| Compound | Symmetry | Case | Functional | Remark | Result | measured |
|---|---|---|---|---|---|---|
| CdSnF6 | R-3, No. 148 | - | PET-OMat-S (machine-learned potential) | - | volume 16.7 Å³ per atom | volume 15.06 Å³/atom (diffraction) |
| ThSbTe | P4/nmm, No. 129 | - | GGA-PBEsol | - | density of states within about 0.2 eV of the Fermi level 0.491 states/eV per atom | - |
| HfSSe | P3m1 | -0.75% uniaxial strain along [1-100] | rev-vdW-DF2 | - | volume 23.0 Å³ per atom | - |
| Sn3Ge4Te7 | C2/m, No. 12 | biaxial ε_∥ = -3%, (010) plane | r²SCAN | - | mean in-plane stress, positive in tension -3.679 GPa | - |
| TaNbCN | P3m1 | +2.4% uniaxial strain along [0001], other dimensions held | RPBE | - | density of states within about 0.2 eV of the Fermi level 0.546 states/eV per atom; mean Fermi velocity 3.608 10⁵ m/s | - |
| La2Cr2In | Pbam, No. 55 | - | GGA-PBE | - | largest spin moment on one atom 2.670 μB | - |
| Ag3Cu3Al2 | Pm, No. 6 | - | r²SCAN | - | density of states within about 0.2 eV of the Fermi level 0.308 states/eV per atom | - |
| HfSnS4 | P-3m1 | - | DFT-LDA | - | volume 21.3 Å³ per atom | - |
| SnO2 | P3221, No. 154 | - | GGA-PBEsol | - | energy relative to the P6422 structure -87.85 meV/atom | - |
| ordered Mg0.5Cd0.5SnP2 | I-4, No. 82 | - | HSE06@PBE | - | computed smallest direct gap 1.633 eV | - |
| TiTaSi2 | Immm, No. 71 | - | GGA-PBE | - | density of states within about 0.2 eV of the Fermi level 0.479 states/eV per atom; mean Fermi velocity 5.422 10⁵ m/s | - |
| TeSeO6 | Pmma | on the lattice of WSeO6 | GGA-PBE | doubtful | density of states within about 0.4 eV of the Fermi level 0.445 states/eV per atom | - |